DFT results

With HSE06, we obtain for a neutral W-site vacancy (V_W) (site 1 of 2) in AlMo3W2N6 (space group P3m1) (supercell of 48 atoms) a N(E) within ~0.4 eV of E_F of 0.353 states/eV per atom.
Calculations on La5AgPb3 (space group P63/mcm) with r2SCAN yield a V/N of 32.6 A^3/atom.
Calculations on substitutional Nb (Nb_Fe) in ε-elemental iron (1 out of 36) with r2SCAN yield a N(E) within ~0.4 eV of E_F of 0.977 states/eV per atom, a near-E_F spin polarization of -68.08 %, a net spin magnetization integrated over the cell of 94.66 μ_B and a highest spin magnetic moment among all atomic sites of 2.901 μ_B.
With r2SCAN, we obtain for Cu3VO6(100) (space group Cmc21) (film 7.9 angstroms in thickness) a magnetic moment of 0.20 Bohr magnetons per atom.
With r2SCAN, we obtain for a neutral Sc-site vacancy (v_Sc) in VZnScO4 (space group Imma) (supercell of 28 atoms) an average outward breathing displacement of the defect's nearest neighbours of 0.163 Å and a maximum displacement of a host atom from its unrelaxed position of 0.218 Å.
With SevenNet-0 (machine-learned potential), we obtain for PbSr2(001) (space group Pnma) (film 5.0 angstroms in thickness) an E_surf of 0.35 J/m2.
Calculations on LiAgGa2Se4 (space group I-4) with LDA yield a calculated largest energy gap near the Fermi level of 1.132 eV and a calculated energy of the lowest unoccupied state relative to the highest occupied state of 1.132 eV. When Li0.5Ag0.5GaSe2 (alloy, I-42d) is measured, the band gap is 2.2 eV.
Calculations on a Sr-for-Ca substitution (Sr_Ca) in Au2CaBa (space group P4/mmm) (1 out of 8) with r2SCAN+SOC yield a N(E) within ~0.4 eV of E_F of 0.644 states/eV per atom.
With r2SCAN, we obtain for a Pd-for-Co substitution (Pd_Co) (12-fold site) in Co9GdSi2 (space group I41/amd) (1 out of 18) a N(E) within ~0.4 eV of E_F of 0.949 states/eV per atom, a near-E_F spin polarization of -54.15 %, a net spin magnetization integrated over the cell of 34.85 μ_B and a highest spin magnetic moment among all atomic sites of 6.660 μ_B.
Calculations on Sn4Ir (space group P4/nbm) with LDA yield a N(E) within ~0.2 eV of E_F of 0.341 states/eV per atom.
With r2SCAN+SOC, we obtain for Ta2TiHfGe2(100) (space group I4mm) (film 7.6 angstroms in thickness) (remark: doubtful: it includes the strain energy of another functional's geometry) an E_surf of 2.40 J/m2.
With HSEsol, we obtain for Ge4Si5C3 (space group P3m1) a N(E) within ~0.4 eV of E_F of 0.110 states/eV per atom.
Calculations on a Cl-for-N substitution (Cl_N) in Mn6CN2 (space group P-31m) (1 out of 6) with LDA yield a N(E) within ~0.4 eV of E_F of 0.930 states/eV per atom, a near-E_F spin polarization of 15.80 %, a net spin magnetization integrated over the cell of 39.31 μ_B and a highest spin magnetic moment among all atomic sites of 2.423 μ_B.
Calculations on AlB2-type Ga2Ba(11-20) (space group P6/mmm) (film 17.5 angstroms in thickness) with r2SCAN yield a N(E) within ~0.2 eV of E_F of 0.739 states/eV per atom.
Calculations on a (001)-oriented film of AuPtHf2 (~13 Å thick, indexed on the ordered crystal's axes, outermost Hf replaced by Zr) with v2-sregTM yield a N(E) within ~0.2 eV of E_F of 0.722 states/eV per atom.
Calculations on Sn2IrLa6 (space group P-62m) with r2SCAN+SOC yield a N(E) within ~0.2 eV of E_F of 1.265 states/eV per atom.
Calculations on a Ge-for-Al substitution (Ge_Al) (4-fold site) in Al3Pt4ScLa2 (space group C222) (1 out of 9) with HSE06 yield a N(E) within ~0.4 eV of E_F of 0.523 states/eV per atom.
With SG4, we obtain for a (001)-oriented film of AuMg2Ba (~13 Å thick, indexed on the ordered crystal's axes) a N(E) within ~0.2 eV of E_F of 0.567 states/eV per atom.
With vdW-DF2, we obtain for Al2CuNiCo(11-20) (space group P3m1) (film 7.8 angstroms in thickness) an electron work function of 4.47 eV.
With r2SCAN+rVV10, we obtain for Mn substituting for Ag (next to 7 Ag and 3 Te) in RbAg3Te2 (space group P-1) (1 in 18) (remark: doubtful: the moment doesn't fit the electron count, so bands are partly filled on this k-mesh) a net spin magnetization integrated over the cell of 4.25 μ_B and a highest spin magnetic moment among all atomic sites of 4.192 μ_B.
With HSE06, we obtain for In5NAs2Sb2 (space group Cm) a N(E) within ~0.4 eV of E_F of 0.080 states/eV per atom.
With r2SCAN, we obtain for a sheet of ScInTe3 (space group Cmc21) (1 layer) (remark: doubtful: it includes the strain energy of another functional's geometry) a formation energy from the elements of -0.93 eV per atom.
With r2SCAN, we obtain for Bi3AsSe2 (space group C2/c) a lattice constant a of 7.043 Å, a unit-cell edge length b of 13.93 Å and a c-axis lattice parameter of 7.432 Å.
Calculations on Ag4CaSb (space group F-43m) with PET-MAD-S 1.6 (machine-learned potential) yield a V/N of 20.8 A^3/atom.
Calculations on the (11-20) surface of AlBAs2 (space group R3m) (9.2 Å film) with LDA yield a conduction band minimum below the vacuum level of 4.74 eV.
Calculations on Ga3AlRh4Li8 (space group P-43m) with r2SCAN yield a N(E) within ~0.4 eV of E_F of 0.302 states/eV per atom.
Calculations on a (11-20)-oriented film of ZrKTe2 (~8 Å thick, indexed on the ordered crystal's axes, outermost K replaced by Cs) with HSEsol yield a calculated band gap of 0.00 eV.
Calculations on Bi2PoSe2 (space group R3m) with r2SCAN+D3(BJ) yield a direction-averaged hole mass m_h (harmonic mean) of 0.293 m_0.
Calculations on Sn2Ir3Sc2 (space group R3m) with LDA yield a N(E) within ~0.4 eV of E_F of 0.418 states/eV per atom.
Calculations on the (101) surface of Sc2HfIn3 (space group P4/mmm) (9.2 Å film) with PBEsol yield an electron work function of 3.64 eV.
Calculations on ZrSHBr (space group R3m) with r2SCAN+D3(BJ)-ATM yield a direction-averaged hole mass m_h (harmonic mean) of 1.024 m_0.
With SCAN+rVV10, we obtain for a Sb-for-Te substitution (Sb_Te) (site 2 of 4) in ZrHf4Se6Te4 (space group P3m1) (1 out of 12) (remark: doubtful: it includes the strain energy of another functional's geometry) a ΔE_sub of 1.54 eV.